Calculated properties

With PET-OMAD-S (machine-learned potential), we obtain for SiSb₂Te₄ (R3m) (R3m ordering, 10% unlike pairs) (remark: doubtful: it includes the strain energy of another functional's geometry) an energy of formation of -0.03 eV/atom.
With DFT-LDA, we obtain for Cd₂MgSe₂Te (P3m1) a mean electron mass of 0.07 m_e.
Calculations on HgZnSeTe (C2) (P1 ordering, 50% unlike pairs) with HSE06 hybrid DFT yield an energy relative to the Cc order of 13.29 meV/atom.
Calculations on Hf₂Co₂Cu (P4/mbm) with AM05 yield an energy of formation of -0.27 eV/atom.
Calculations on Cr₃NiSi₄ (R3) with SevenNet-0 (machine-learned potential) yield a volume of 12.0 Å³/atom.
With GGA-PBEsol, we obtain for UFe₄Si₄ (I4/m) (+2.4% (001) biaxial strain) (remark: not the ground state) a lattice constant a of 7.744 Å, a lattice constant c of 4.055 Å, a density of 7.836 g/cm³, a mean distance to the nearest neighbour of 2.346 Å and a longest distance from U to its first shell of neighbours of 3.191 Å.
Calculations on SbO₂IF₈ (P2₁/c) (under 4 GPa) with PET-MAD-S 1.6+D3(BJ) (machine-learned potential) (remark: without LO-TO splitting) yield a top optical phonon of 850 cm-1.
Calculations on BaPt (P6₃/mmc) with GGA-PBEsol yield a bulk modulus of 58 GPa.
With GGA-PBEsol, we obtain for Hf11Ru (Immm) a density of states within about 0.4 eV of the Fermi level of 1.047 states/eV per atom.
Calculations on BaAu₂GeS₂Se₂ (P2₁2₁2) with r2SCAN meta-GGA yield a calculated band gap of 1.13 eV.
Calculations on Ba₂CaS₃ (P-3m1) with PBEsol+D3(BJ) yield a volume of 27.6 Å³/atom.
With GGA-PBEsol, we obtain for FePt₅ (P4/mmm) (parallel magnetic moments) a net moment of 0.55 μB/atom.
Calculations on RuCuPtAl (F-43m) with GGA-PBEsol yield a volume of 13.7 Å³/atom.
With r2SCAN+rVV10, we obtain for GeSc₂Te₄ (R-3m) an energy of formation of -0.36 eV/atom.
Calculations on Rh₇Li (Fm-3m) with HSE06 hybrid DFT yield a bulk modulus of 251 GPa.
With GGA-PBEsol, we obtain for InAlPSb (Pmmm) (constrained to the InGaPSb lattice) a mean distance to the nearest neighbour of 2.920 Å and a mean distance from the Al site to its 14 nearest neighbours of 3.220 Å.
Calculations on Hf₃Zr₂In₃ (Immm) with r2SCAN meta-GGA yield a calculated band gap of 0.00 eV.
With DFT-LDA, we obtain for GaAl₇P₂As₆ (Pm) (-1% (100) biaxial strain) a calculated smallest direct gap of 1.320 eV.
With PET-OMat-S+D3(BJ) (machine-learned potential), we obtain for Ga2AlAs3 (Cm) an elastic Debye temperature of 338.6 K.
With r2SCAN meta-GGA, we obtain for Ni₂GeSi (Pmc2₁) (ε_[100] = +1.6%, uniaxial) a longest distance from Ni to its first shell of neighbours of 2.751 Å.
With r2SCAN meta-GGA, we obtain for LiCu₂InTiSe₄ (P-42m) a calculated band gap of 1.27 eV.
With r2SCAN+rVV10, we obtain for Pb4Ga4GeS12 (P-421c) (+3.6% biaxial strain in the (001) plane) a volume of 24.5 Å³/atom. In the lab, unstrained Pb4Ga4GeS12 (P-421c) shows a volume of 23.43 Å³/atom (293 K, diffraction).
With rev-vdW-DF2, we obtain for SiF2O3S2 (P3121) a volume of 15.6 Å³/atom.
With DFT-LDA, we obtain for Ir₅Co₇ (P3m1) (remark: not the ground state) a net moment of 0.97 μB/atom.
Calculations on TaCoNi2Al4 (P4/mmm) with PET-OMat-S (machine-learned potential) yield a bulk modulus of 148 GPa.
Calculations on WMoIrRh (Pmmm) with RPA@r2SCAN yield an energy of formation of -0.25 eV/atom.
With r2SCAN meta-GGA, we obtain for Sc₂Rh₄Pd₂B (I4/mmm) a density of states within about 0.2 eV of the Fermi level of 0.841 states/eV per atom.
Calculations on Si5Ge3C2 (Cm) (at 9 GPa) with DFT-LDA yield a density of states within about 0.2 eV of the Fermi level of 0.076 states/eV per atom.
Calculations on In6P3AsSb2 (P3m1) with GGA-PBEsol yield an elastic constant C44 of 21.93 GPa, a Poisson's ratio (Hill average) of 0.304, a Vickers hardness (empirical estimate) of 3.678 GPa, a longitudinal speed of sound in a polycrystal of 4.045 km/s, a transverse speed of sound in a polycrystal of 2.146 km/s and an elastic Debye temperature of 233.0 K.
With WC, we obtain for In4N2PSb (Amm2) an energy of formation of 0.10 eV/atom.
Calculations on CaAu₄Hg₂ (I4/mmm) with HLE17 yield a density of states within about 0.2 eV of the Fermi level of 0.265 states/eV per atom.
Calculations on Ge4SOTe2 (Fmm2) with PET-MAD-S 1.6 (machine-learned potential) yield a bulk modulus of 20 GPa.